DFT results

tetragonal Ru8Ag (space group I4/mmm) by DFT (PBEsol) → electronic density of states near the Fermi level (within about 0.2 eV) 1.449 states/eV per atom, spin polarization near the Fermi level -4.87 %, largest atomic spin magnetic moment 0.457 Bohr magnetons
GeHfO3 (space group Pm-3m) by HSE06 hybrid DFT → lattice constant a 4.076 Å, mass per unit volume 7.337 g cm⁻³, ⟨d_NN⟩ 2.207 Å, minimum distance from Ge to its nearest neighbors 2.882 Å, largest Ge–ligand distance in the first coordination shell 2.882 Å
orthorhombic Mg2Al (space group Cmcm) by SevenNet-l3i5 (machine-learned potential) → formation energy per atom 0.02 eV atom⁻¹
Zr2NbSb (space group P4/mmm) by r2SCAN meta-GGA → electronic density of states near the Fermi level (within about 0.2 eV) 0.558 states/eV per atom, mean Fermi speed 4.254 10⁵ m/s
cubic BaSrCrSnO6 (space group F-43m), biaxially strained by +3% in the (001) plane by DFT (PBEsol) → cell volume per atom 13.0 A^3/atom
monoclinic Ga2Si2O7 (space group C2/m) by GW (G₀W₀@PBEsol) → computed band gap E_g 6.03 eV
trigonal WNbSeTe3 (space group P3m1) by HSE12s → computed band gap E_g 0.00 eV
orthorhombic TiNi3Au2 (space group Cmmm) by HSE06 hybrid DFT → cell volume per atom 13.5 A^3/atom
monoclinic Cd5Hg2STe6 (space group Cm), ε_biax = +2.4% in the (001) plane, all other strains zero by HSE06 hybrid DFT → computed smallest direct gap 0.871 eV, average in-plane stress (tensile positive) 2.024 GPa
monoclinic ordered Si2.5Sn1.5C (space group Cm), uniaxial strain ∥ [010]: +2% by r2SCAN meta-GGA → lattice constant a 13.72 Å, b-axis lattice constant 3.378 Å, cell length c 9.994 Å, mass per unit volume 4.568 g cm⁻³, ⟨d_NN⟩ 2.143 Å
tetragonal Ca7Bi3O2 (space group I4/mmm), biaxially strained by +1.6% in the (001) plane by HSEsol → electronic density of states near the Fermi level (within about 0.4 eV) 0.333 states/eV per atom, energy relative to the unstrained structure 2.841 meV per atom, average in-plane stress (tensile positive) 1.077 GPa
Ni4AuIn (space group C2/m) by r2SCAN meta-GGA → electronic density of states near the Fermi level (within about 0.2 eV) 1.197 states/eV per atom
orthorhombic TiPdGe (space group Pnma) by r2SCAN meta-GGA → lattice constant a 6.402 Å, b-axis lattice constant 3.845 Å, cell length c 7.555 Å, mass per unit volume 8.105 g cm⁻³, ⟨d_NN⟩ 2.524 Å, minimum distance from Ge to its nearest neighbors 2.458 Å; vs experiment: a = 6.371, b = 3.857, c = 7.537 Å (X-ray diffraction, on the paper's own axes)
K2NiPbO4 (space group P2/m), spins ferromagnetic by r²SCAN+rVV10 → largest atomic spin magnetic moment 1.675 Bohr magnetons
triclinic C4H6N4O3Se2 (space group P-1), ε_biax = -2.4% in the (100) plane, all other strains zero by MS1 → computed smallest direct gap 3.427 eV
Sr2MgPd4Sb3 (space group P-4m2) by PET-MAD-S 1.6 (machine-learned potential) → compression modulus 77 GPa
alpha-As, biaxially strained by +2.4% in the (0001) plane by PBEsol+D3(BJ) → energy relative to the unstrained structure 12.42 meV per atom, average in-plane stress (tensile positive) 4.157 GPa
Pd3Ni4 (space group Imm2), no spin by DFT (PBEsol) → lattice constant a 2.656 Å, b-axis lattice constant 3.427 Å, cell length c 18.85 Å, mass per unit volume 10.72 g cm⁻³, ⟨d_NN⟩ 2.496 Å
tetragonal ordered Mg0.25Cd0.25Zn0.5Se (space group I-42m) by MACE-MPA-0 (machine-learned potential) (remark: without LO-TO splitting) → highest optical phonon frequency at Γ 274 cm^-1
tetragonal Fe2Rh5Cu (space group I4/mmm) by BEEF-vdW → cell volume per atom 13.7 A^3/atom
rhombohedral MgHg2Be2Te5 (space group R3m), under an applied pressure of 4 GPa by r2SCAN meta-GGA → conduction-band effective mass 0.14 m0
orthorhombic Ti2CrCN2 (space group Fmm2), under an applied pressure of 4 GPa by r2SCAN meta-GGA → lattice constant a 4.216 Å, b-axis lattice constant 4.217 Å, cell length c 12.59 Å, mass per unit volume 5.570 g cm⁻³, ⟨d_NN⟩ 2.071 Å, minimum distance from Ti to its nearest neighbors 2.069 Å
CrIr (space group P4/mmm), on the lattice of VIr by DFT (PBEsol) → net magnetization 0.00 Bohr magnetons per atom
Ni5Co2Sn (space group I4/mmm) by MS-B86bl (remark: doubtful: it includes the strain energy of another functional's geometry) → formation energy per atom -0.07 eV atom⁻¹